Computed values

- Rh3Ru (Pm-3m, #221), same cell size and shape as Rh3Co: optB86b-vdW (remark: without LO-TO splitting) ω_max(Γ) 244 cm^-1
- MoPd (Pmma, #51): HISS (remark: without LO-TO splitting) ω_max(Γ) 234 cm^-1
- ThCr2Si2-type LaNi2As2, +0.75% (001) biaxial strain: HSE06 (remark: without LO-TO splitting) ω_max(Γ) 231 cm^-1
- Sc2TiRh3 (P4/mmm): PBEsol (remark: without LO-TO splitting) ω_max(Γ) 295 cm^-1
- Ti6TaMoGe4 (C2/m, #12): PBEsol (remark: without LO-TO splitting) ω_max(Γ) 321 cm^-1
- Fe4Al3GaGe4 (I4mm, #107): PBEsol (remark: without LO-TO splitting) ω_max(Γ) 363 cm^-1
- BeHg2Zn2Te5 (R3m, #160): PBEsol (remark: without LO-TO splitting) ω_max(Γ) 467 cm^-1
- Zr3W2 (I4/mmm), on the lattice of Ta3W2: HSE06 (remark: without LO-TO splitting) ω_max(Γ) 248 cm^-1
- orthorhombic dicadmium stannate, [001]–[010] shear strain: +3.6%: HSE06 (remark: without LO-TO splitting) ω_max(Γ) 625 cm^-1
- ordered PbSe0.2Te0.8 (R3m, #160): r2SCAN (remark: without LO-TO splitting) ω_max(Γ) 154 cm^-1
- rhombohedral germanium(II) telluride, [0001]–[1-100] shear strain: +0.75%: HSE06 (remark: doubtful: the differences between the cells may be largely numerical noise or rounding; without LO-TO splitting) ω_max(Γ) 156 cm^-1; vs experiment: unstrained GeTe (rhombohedral ferroelectric, R3m): highest zone-centre phonon = 127 cm⁻¹ (Raman scattering)
- Cu2Ga2Ge (P-3m1): PBEsol (remark: without LO-TO splitting) ω_max(Γ) 195 cm^-1